DFT results

r2SCAN+rVV10 gives S substituting for N (site 7 of 7) in Zr4V3N7 [R3m] (4.76% S) a maximum site-projected spin moment of 1.758 μ_B.

PBEsol gives P substituting for Te (site 1 of 6) in a sheet of Sc2BiSbTe6 (1 in 12) a maximum site-projected spin moment of 0.175 μ_B.

PBEsol predicts that P substituting for O (site 4 of 4) in K6CuSi2O8 [P-1] (1 in 16) has a maximum site-projected spin moment of 0.536 μ_B.

LDA predicts that La2NiGeO6 [No. 12] (remark: not the ground state) has a maximum site-projected spin moment of 1.513 μ_B.

Measurements on ScSbNi2O6 (R3) find an ordered moment of 1.72 μB (for Ni, 4 K, neutron powder diffraction). r2SCAN gives ScSbNi2O6 [R3] a maximum site-projected spin moment of 1.621 μ_B.

HSE06 gives a (100) slab of TaNb2CrN2 (tantalum niobium chromium nitride) [No. 129] (7.6 Å film) (remark: doubtful) a maximum site-projected spin moment of 3.598 μ_B.

PBEsol predicts that a neutral V interstitial in Ti5VAlC3 [R3m] (40-atom cell) (remark: doubtful) has a maximum site-projected spin moment of 0.992 μ_B.

LDA gives a (100) slab of RbMoPO5Cl [No. 129] (12.9 Å film) a maximum site-projected spin moment of 0.763 μ_B.

r2SCAN+rVV10 gives Cu_{Fe} in Mn3FeP2 (manganese iron phosphide) [No. 6] (1 in 4) (remark: doubtful) a maximum site-projected spin moment of 3.647 μ_B.

optB86b-vdW predicts that Bi_{Te} in Sr2OTe [No. 129] (1 in 8) (remark: doubtful: differences from other cells or methods may come from unequal k-meshes, smearings or other settings) has a maximum site-projected spin moment of 0.412 μ_B.

HSE06 gives a (110) slab of Cs2NaCrF6 (cesium sodium chromium fluoride) [No. 225] (12.2 Å film) a maximum site-projected spin moment of 2.592 μ_B.

HSE06 predicts that a (010) slab of HfVO4 (hafnium vanadium oxide) [No. 13] (15.3 Å film) has a maximum site-projected spin moment of 0.837 μ_B.

r2SCAN gives La3CuO6 (lanthanum copper oxide) [No. 36] a maximum site-projected spin moment of 0.890 μ_B.

HSE06 predicts that a (11-20) slab of RbErO2 (rubidium erbium oxide) [No. 166] (3.4 Å film) has a maximum site-projected spin moment of 2.956 μ_B.

PBEsol predicts that DyNi2Si2 (dysprosium nickel silicide) [No. 139] has a maximum site-projected spin moment of 4.796 μ_B.

r2SCAN+D3(BJ) predicts that Ge_{S} (site 2 of 3) in TiS3 (titanium sulfide) [No. 11] (1 in 24) (remark: doubtful) has a maximum site-projected spin moment of 0.271 μ_B.

HSE06 gives a (100) slab of La2Cr2CSi2 [No. 139] (4.0 Å film) a maximum site-projected spin moment of 3.247 μ_B.

r2SCAN predicts that H2VO3 [No. 15] has a maximum site-projected spin moment of 0.802 μ_B.

HSE06 gives UMo2O6 (uranium molybdenum oxide) [No. 12] a maximum site-projected spin moment of 1.678 μ_B.

HSE12s predicts that double perovskite La2NiPtO6 has a maximum site-projected spin moment of 1.783 μ_B.

r2SCAN+rVV10 predicts that a (001) slab of Ba2NiN2 (barium nickel nitride) [No. 139] (12.6 Å film) has a maximum site-projected spin moment of 1.081 μ_B.

PBEsol gives neutral Fe_{Pt} in Zr2FePtSb2 (zirconium iron platinum antimonide) [No. 122] (24-atom cell) a maximum site-projected spin moment of 0.842 μ_B.

HISS predicts that a (100) slab of Eu-Cu-Ga compound EuCuGa3 [No. 107] (8.4 Å film) (remark: not the ground state) has a maximum site-projected spin moment of 7.012 μ_B.

HSE06 predicts that a (010) slab of Na3ErCl6 (sodium erbium chloride) [No. 14] (3.6 Å film) has a maximum site-projected spin moment of 2.971 μ_B.